Simulation summary

CoNiCuAl2 in P3m1 by PBEsol → average volume per atom 13 Å3/atom
rock-salt magnesia by MACE-MPA-0 (machine-learned potential) → average volume per atom 10 Å3/atom; vs measured: volume = 9.33 Å³/atom (diffraction)